Calculated properties

Within HSE06@PBE, Si5GeN8 (space group Cc) is found to have a computed bandgap energy of 5.75 eV.

lanthanum scandium indium oxide (La2ScInO6) (space group P21/c) (under 6 GPa pressure) was studied in GGA-PBEsol, where its V/N equals 13.0 A^3/atom.

Within PET-OMat-S (machine-learned potential), calcium hafnium sulfide (Ca3Hf2S7) (space group I4/mmm) (remark: without LO-TO splitting) is found to have a highest Γ-point phonon frequency of 404 cm^-1.

Within WC, InVO4 (space group I41/a) is found to have a computed bandgap energy of 1.63 eV.

Within GGA-PBEsol, Hg2Ga3AlIn2 (space group Immm) is found to have a V/N of 21.1 A^3/atom.

Within PBEsol+DMFT, nickel vanadium oxide (NiVO4) (space group C2/m) (ε_[010] = +3%, uniaxial) is found to have a computed bandgap energy of 0.00 eV.

Pb6CdSTe6 (space group R3m) was studied in r²SCAN, where its lattice constant a equals 4.519 Å, its c equals 77.36 Å, its density equals 7.839 g/cm³, its nearest-neighbor distance averaged over all atoms equals 3.166 Å, its minimum first-shell coordination distance d_min of Cd equals 3.082 Å and its maximum first-shell bond length around cadmium equals 3.086 Å.

Ge3Bi4 (space group P-43m) (under 2 GPa pressure) was studied in r²SCAN, where its lattice constant a equals 6.026 Å, its density equals 7.997 g/cm³, its nearest-neighbor distance averaged over all atoms equals 2.744 Å and its average of the 4 shortest interatomic distances from the Ge site equals 2.744 Å.

Within DFT-LDA, trimanganese silicide (Mn3Si) (space group Fm-3m) is found to have a V/N of 10.4 A^3/atom. Measurements on it find a volume of 11.67 Å³/atom (diffraction).

tetragonal bismuth ferrite (under uniaxial strain of +3% in the [100] direction, other dimensions fixed) was studied in rev-vdW-DF2, where its net spin moment equals 0.00 μ_B/atom. In the lab, BiFeO3 (perovskite) shows a saturation moment per atom of 0.01 μB (in a saturating field, 5 K, weak ferromagnetism of canted antiferromagnet, epitaxial film, SQUID magnetometry).

lithium lanthanum tantalum oxide (LiLa2TaO6) (space group P21/c) (under 12 GPa pressure) was studied in GGA-PBEsol, where its V/N equals 11.5 A^3/atom.

rutile VO2 (space group P42/mnm) (+2.25% shear strain between [110] and [001]) was studied in mBEEF, where its net spin moment equals 0.33 μ_B/atom.

Within PET-MAD-S 1.6 (machine-learned potential), the Ta-W compound TaW7 (space group Immm) is found to have a V/N of 16.2 A^3/atom.

titanium lead oxide (Ti3PbO) (space group Pm-3m) was studied in r²SCAN, where its average DOS within approximately ±0.2 eV of the Fermi level equals 0.660 states/eV per atom, its spin polarisation near the Fermi level equals -1.58 % and its maximum local spin moment equals 1.044 Bohr magnetons.

the W-Nb compound WNb6 (space group I4/mmm) was studied in PET-OMat-S (machine-learned potential), where its second-order elastic constant C11 equals 248.7 GPa, its second-order elastic constant C12 equals 155.0 GPa, its second-order elastic constant C13 equals 150.4 GPa, its second-order elastic constant C33 equals 242.9 GPa and its second-order elastic constant C44 equals -2.48 GPa.

Sn3Ti2Se7Te3 (space group P3m1) was studied in r²SCAN+rVV10, where its ΔHf equals -0.63 eV/atom.

Within LAK, zinc pyrophosphate (Zn2P2O7) (space group P21/c) is found to have a computed smallest direct gap of 5.223 eV.

chalcopyrite-type CuPN2 was studied in GGA-PBEsol, where its harmonic mean of the directional hole effective masses equals 1.742 m_e, its isotropic shear modulus μ (Hill approximation) equals 104.4 GPa, its Young's modulus E in the Hill approximation equals 271.4 GPa, its second-order elastic constant C11 equals 313.3 GPa and its second-order elastic constant C12 equals 165.5 GPa.

barium titanium ruthenium oxide (Ba4TiRuO8) (space group Cmmm) was studied in MACE-MPA-0 (machine-learned potential), where its V/N equals 15.9 A^3/atom.

Within r²SCAN, Li2ZnGeTe4 (space group I-42m) is found to have a computed smallest direct gap of 0.861 eV.

TaNb2Co2Al7 (space group Cm) (+1.5% uniaxial strain along [010]) was studied in r²SCAN, where its V/N equals 15.0 A^3/atom.

Within GGA-PBEsol, rubidium vanadium telluride (Rb3VTe4) (space group I-43m) (remark: without LO-TO splitting) is found to have a highest Γ-point phonon frequency of 300 cm^-1.

rubidium indium bismuth hydride (RbInBiH) (space group P3m1) (at the lattice parameters of RbGaBiH) was studied in HSE, where its computed bandgap energy equals 0.87 eV.

Within rev-vdW-DF2, the Ag-Co compound Ag4Co (space group Ibam) (ε_[100] = +1.5%, uniaxial) is found to have an average DOS within approximately ±0.2 eV of the Fermi level of 0.705 states/eV per atom, a spin polarisation near the Fermi level of -58.82 % and a maximum local spin moment of 1.571 Bohr magnetons.